Computed values

We ran HSE06 on BaAu3Ag2 (P6/mmm) and found that its calculated E_g is 0.0 eV.
When low-cristobalite gallium orthophosphate is calculated with PBEsol, the lowest Γ-point phonon frequency excluding acoustic modes (imaginary reported as negative) is 57.79 cm-1.
When tetragonal FeTi4S4 (I4/m, tetragonal) is calculated with HSE06, the average DOS within approximately ±0.4 eV of the Fermi level is 0.329 states/eV per atom, the degree of spin polarisation around E_F is 2.71 % and the max. atomic spin moment m_s is 2.757 μ_B.
When monoclinic NbBiCa2O6 (C2/m, monoclinic) is calculated with r2SCAN, the orientationally averaged effective hole mass (harmonic average) is 0.535 m0.
When monoclinic LuH2S2Cl (P21/m, monoclinic) is calculated with HSE06+BSE (remark: doubtful), the E_b (lowest direct exciton) is 0.687 eV and the n at 589 nm including e–h interaction is 2.196.
When monoclinic Ni2Co2Mn (C2/m, monoclinic) is calculated with MACE-MPA-0 (machine-learned potential), the Hill-averaged shear modulus G_H is 93.54 GPa, the isotropic Young's modulus in the Voigt–Reuss–Hill (VRH) scheme is 237.0 GPa, the highest Gamma-point phonon wavenumber of the calculated cell is 229.5 cm-1, the Poisson's ratio (Hill) is 0.267, the polycrystalline longitudinal elastic wave velocity v_l is 5.878 km s⁻¹ and the S-wave velocity of the polycrystalline material is 3.315 km s⁻¹.
When Hg2GeTe4 (I-4) is calculated with r2SCAN+SOC, the V/N is 33 Å³/atom.
When cubic FeVSb (F-43m, cubic) is calculated with PBEsol (remark: without LO-TO splitting), the highest optical phonon frequency at Γ is 283 cm-1.
When rhombohedral Zn4MgSSe4 (R3m, rhombohedral) (at p = 3 GPa) is calculated with PBEsol (remark: without LO-TO splitting), the highest optical phonon frequency at Γ is 355 cm-1.
We ran r2SCAN on Pb4CaTe5 (I4/mmm) and found that its lowest Γ-point phonon frequency excluding acoustic modes (imaginary reported as negative) is 21.10 cm-1.
We ran GFN1-xTB (tight binding) on orthorhombic InB4N5 (Imm2, orthorhombic) (remark: doubtful: it relaxed to a cell whose proportions differ from the given one's by over 8%; without LO-TO splitting) and found that its highest optical phonon frequency at Γ is 1035 cm-1.
When orthorhombic Sc4As3S (Cmmm, orthorhombic) is calculated with vdW-DF-C09, the average DOS within approximately ±0.2 eV of the Fermi level is 0.240 states/eV per atom.
When monoclinic Cd3SbClI2 (Pm, monoclinic) is calculated with r2SCAN (remark: without LO-TO splitting), the highest optical phonon frequency at Γ is 198 cm-1.
We ran HISS on trigonal Cd4Sn2SeTe5 (P3m1, trigonal) (in the Sn2Ge4SeTe5 lattice) (remark: doubtful) and found that its average DOS within approximately ±0.4 eV of the Fermi level is 0.114 states/eV per atom.
We ran WC on tetragonal In2YBa (P4/mmm, tetragonal) and found that its calculated E_g is 0.0 eV.
We ran HSE06+D3(BJ) on CuSe2O5 (C2/c) (remark: not the ground state) and found that its calculated E_g is 3.0 eV.
We ran HSEsol on MgAg2SnTe4 (I-42m) and found that its calculated E_g (direct) is 0.733 eV.
When tetragonal OsK2O2Cl4 (I4/mmm, tetragonal) is calculated with r2SCAN, the V/N is 24 Å³/atom. When it is measured, the volume is 23.76 Å³/atom (diffraction).
We ran AM05 on hexagonal LiAgNaSb (P63mc, hexagonal) and found that its V/N is 22 Å³/atom.
When orthorhombic Zn2Cu3Y (Cmmm, orthorhombic) is calculated with PET-MAD-S 1.6 (machine-learned potential), the V/N is 15 Å³/atom.
When hexagonal Co6GdLaB4 (P6/mmm, hexagonal) is calculated with PBEsol, the V/N is 11 Å³/atom.
We ran optB88-vdW on trigonal Cu2YLaS4 (P-3m1, trigonal) ((11-20) biaxial strain, ε = -0.75%) and found that its V/N is 28 Å³/atom.
We ran LDA on orthorhombic titanium trisulphide (Cmcm, orthorhombic) ((010) biaxial strain, ε = +1.5%) and found that its strain energy per atom is 4.196 meV per atom and its average in-plane stress (σ_xx + σ_yy)/2 (tensile > 0) is 2.504 GPa.
When trigonal MgCsSbBr6 (P312, trigonal) is calculated with PBEsol, the lowest Γ-point phonon frequency excluding acoustic modes (imaginary reported as negative) is 25.46 cm-1, the average ε_∞ is 3.460, the n_avg (long-wavelength limit, mean over directions) is 1.860 and the double refraction (n_e − n_o) is -0.214.
We ran r2SCAN on monoclinic Cd5Se4Te (C2/m, monoclinic) and found that its V/N is 24 Å³/atom.
When ZrAgZn2 (Fm-3m) is calculated with PBEsol, the average DOS within approximately ±0.2 eV of the Fermi level is 0.453 states/eV per atom, the average Fermi velocity is 5.064 10⁵ m/s, the Hill-averaged shear modulus G_H is 45.72 GPa, the isotropic Young's modulus in the Voigt–Reuss–Hill (VRH) scheme is 121.7 GPa, the elastic stiffness constant C11 is 158.2 GPa and the elastic stiffness constant C12 is 100.6 GPa.
When monoclinic nitrogen monosulfide (P21/c, monoclinic) (at p = 1.5 GPa) is calculated with rVV10 (remark: without LO-TO splitting), the highest optical phonon frequency at Γ is 904 cm-1.
When trigonal Zr2SSe3 (P-3m1, trigonal) is calculated with r2SCAN (remark: doubtful: it includes the strain energy of another functional's geometry), the formation enthalpy is -1.6 eV/atom.
We ran HSE06 on Zr6Sn2O (Fm-3m) and found that its calculated E_g is 0.0 eV.
We ran rVV10 on ZrHf2S2Se4 (C2/m) and found that its lowest Γ-point phonon frequency excluding acoustic modes (imaginary reported as negative) is 52.78 cm-1.
We ran PBEsol on trigonal Zn3HgSSe3 (P3m1, trigonal) and found that its incompressibility is 62 GPa.
When hexagonal SnNi6Sb (P-6m2, hexagonal) is calculated with HSE06, the polycrystalline longitudinal elastic wave velocity v_l is 5.341 km s⁻¹, the S-wave velocity of the polycrystalline material is 2.701 km s⁻¹ and the θ_D from elastic constants is 388.9 K.